First-principles data

exchange reaction Al(CH$_3$)$_2$Cl(g) + SiH$_2$Cl$_2$(g) → AlH(CH$_3$)Cl(g) + SiHCl$_2$CH$_3$(g) by ωB97X-D3(BJ) → Al-H distance (new bond, first product) 1.58 Å, MBO of the newly formed Al–H bond in product 1 0.95, Hirshfeld atomic charge of aluminum in product 1 0.55 e, Si–C internuclear separation for the new bond in the second-listed product 1.85 Å, Mayer bond order of the new Si-C bond in the second product 1.15, Hirshfeld charge on Si in the second product 0.36 e
Hf$_{0.5}$Zr$_{0.5}$O$_2$:Gd,Ga (antipolar Pbca, Gd = 6.25% of cations, Ga = 6.25% of cations, compensating V_O = 3.12% of O sites), zero stress, one Hf$_{14}$Zr$_{14}$Gd$_2$Ga$_2$O$_{62}$ special quasirandom structure (SQS) by LDA (remark: not checked against measurements) → shortest edge length of the pseudo-cubic unit cell 4.990 Å, length of the middle pseudocubic axis 5.047 Å, largest of the three pseudocubic cell lengths 5.188 Å
a-InGaZnO$_4$ (cooling rate 270 K/ps), O atom (bonded to 1 In, 1 Ga and 2 Zn; to 2 In and 2 Zn without the defect; 3.78 Å from the defect) at an O vacancy holding one H (charge -1; as H on metal; the missing O was bonded to 1 In, 1 Ga and 2 Zn; nearest metals Zn at 1.7 Å, Zn at 1.8 Å, Ga at 1.8 Å, In at 2.6 Å and Zn at 3.3 Å) by r²SCAN (remark: not checked against measurements; a learned potential made the glass; it may ionize in a larger cell; metals trap two of the electrons, and in HSE06 such forms are almost never as stable as charge +1; without the cell's charged background, about 0.2 eV higher per unit of positive charge; with the core hole its sign may differ) → O 1s binding energy shift in the initial-state approximation, relative to the O mean in the pristine film -0.09 eV, initial-state O 1s core-level shift (CLS) from the same atom's binding energy in the pristine structure 0.18 eV
freestanding ZrO$_2$ membrane with (100) faces and 6 cation layers, derived from the antipolar orthorhombic Pbca polymorph, hkl in the 10.1 × 5.3 × 5.1 Å cell setting, 2 HCl/27 Å² adsorbed on each face by r2SCAN+rVV10 (remark: not checked against measurements) → cation sublattice layer spacing L1–L2 (L1 at the surface, both faces averaged) 2.311 Å, cation sublattice layer spacing L2–L3 (L1 at the surface, both faces averaged) 2.708 Å, cation sublattice layer spacing L3–L4 (L1 at the surface, both faces averaged) 2.325 Å
YPt2Si2 (P4/nmm), r2SCAN structure by LAK → ballistic conductance per unit area across the (001) plane 0.437 ×10¹⁵ S/m², ballistic conductance per unit area across the (100) plane 0.692 ×10¹⁵ S/m², ballistic conductance per unit area across the (110) plane 0.679 ×10¹⁵ S/m², ballistic conductance per unit area across the (101) plane 0.662 ×10¹⁵ S/m², ballistic conductance per unit area across the (111) plane 0.662 ×10¹⁵ S/m²
bare Mo(110), reaction [C5H14NSi]* + Mo(NMe2)4 → NMe2* + [C5H14NSi]Mo(NMe2)3* (Mo(NMe2)4 = tetrakis(dimethylamido)molybdenum) at a full inhibitor layer of (dimethylamino)trimethylsilane (bound by SiMe3(NMe2) → SiC5H14N* + ½ H2; 2.0 per nm²), 1.54 nm² cell by optB88-vdW//r2SCAN+rVV10 (remark: not checked against measurements; an unconfirmed saddle) → ΔE$_{TS}$ (vs. separated reactants) 1.28 eV, activation barrier from the adsorbed state 2.09 eV
Pd2As (Cmc21), axes a < c < b by r²SCAN → a-axis lattice constant 3.394 Å, unit cell dimension b 16.852 Å, c-axis length 6.570 Å; vs observed: a = 3.245, b = 16.844, c = 6.576 Å (on the paper's own axes)
Ga$_2$O$_3$ with an amorphous structure, Ga atom (bonded to 5 O at 1.88 to 2.01 Å) (the highest in coupling of 3 such), defect-free quenched configuration #3 by r²SCAN (remark: such values missed their lab check; a learned potential made the glass) → NQCC C_Q for Ga-71 18.8 MHz, η (EFG) 0.76
alpha-Al$_2$O$_3$, C-for-O substitution by r²SCAN → d$_{NN}$(C–O) at q = +4 1.33 Å, C dopant offset from the lattice site at q = +4 1.37 Å
F$_2$(ads) on clean Rh(111), coverage 1.01 per nm², reacted: split into 2 × F (on Rh), 1 F-F bond opened by RPBE (remark: the same calculation in r2SCAN+rVV10 missed its lab check) → adsorption energy of the reacted state relative to the gas-phase molecule (negative if exothermic) -4.60 eV
gas-phase reaction Rh(acac)(chd) → Rh(chd) + acac, acac: acetylacetonato, chd: 1,3-cyclohexadiene by a collision-limit estimate on ωB97M-V//PBE0-D3(BJ) (remark: not checked against measurements; unsure, as CCSD(T) disagrees; a structure keeps a stray imaginary mode) → log₁₀ of the upper-bound high-pressure-limit rate coefficient in s⁻¹ at 200 °C -25.8, log₁₀ of the upper-bound high-pressure-limit rate coefficient in s⁻¹ at 300 °C -17.5, log₁₀ of the upper-bound high-pressure-limit rate coefficient in s⁻¹ at 400 °C -11.7
CH$_2$NH* on Ru(10-15) by rev-vdW-DF2 (remark: this method missed its lab check on binding energies) → Gibbs adsorption energy within the harmonic approximation at 200 °C and 10 Pa -1.05 eV, Gibbs adsorption energy within the harmonic approximation at 300 °C and 10 Pa -0.79 eV, Gibbs adsorption energy within the harmonic approximation at 400 °C and 10 Pa -0.53 eV
Si(110)-H surface, reaction SiHCl(g) + H* → SiH2Cl* (insertion in a surface bond) at a surface Si atom, A = 1.25 nm² per surface cell by ωB97M-V//r2SCAN+rVV10 with a CCSD(T) cluster correction (remark: not checked against measurements) → precursor-state adsorption energy before reaction (negative = bound) -0.53 eV, overall reaction energy, from the separated reactants to the product -2.29 eV
amorphous HfO$_2$ surface bearing 6.7 OH groups per nm², reaction O-[C3H9Si]* + Hf(NMe2)4 → O-Hf(NMe2)3* + [C3H9Si]NMe2 (Hf(NMe2)4 = tetrakis(dimethylamido)hafnium) at a full inhibitor layer of chlorotrimethylsilane (bound by SiMe3Cl + H* → SiC3H9* + HCl; 2.5 per nm²), less one molecule per cell,, A = 1.19 nm² per cell by ωB97M-V//r2SCAN+rVV10 (remark: not checked against measurements; from a constrained structure, not a true saddle; one patch of a glass that a learned potential made; other bonds change too) → ΔE$_{TS}$ (vs. separated reactants) -0.36 eV, activation barrier from the adsorbed state 0.84 eV
Ni3Sn (Pmmn), with the a axis shorter than b by PBEsol + Boltzmann transport (remark: the same calculation in r2SCAN missed its lab check) → phonon-limited electrical resistivity along a at 673 K 15.7 micro-ohm cm, electron-phonon resistivity at 673 K along [010] 21.9 micro-ohm cm, c-axis phonon-limited resistivity at 673 K 17.6 micro-ohm cm, average electrical resistivity over crystal directions at 673 K, phonon scattering only 18.0 micro-ohm cm
Ni(PF$_3$)$_4$ adsorbate on the Ni/Si-terminated NiSi(111) facet by detailed balance with unit sticking on r2SCAN+rVV10//rev-vdW-DF2 (remark: the same calculation in rev-vdW-DF2 missed its lab check on binding energies) → log10 of the thermal desorption rate constant k$_{des}$ in s⁻¹ at 200 °C 11.5, log10 of the thermal desorption rate constant k$_{des}$ in s⁻¹ at 300 °C 12.5, log10 of the thermal desorption rate constant k$_{des}$ in s⁻¹ at 400 °C 13.1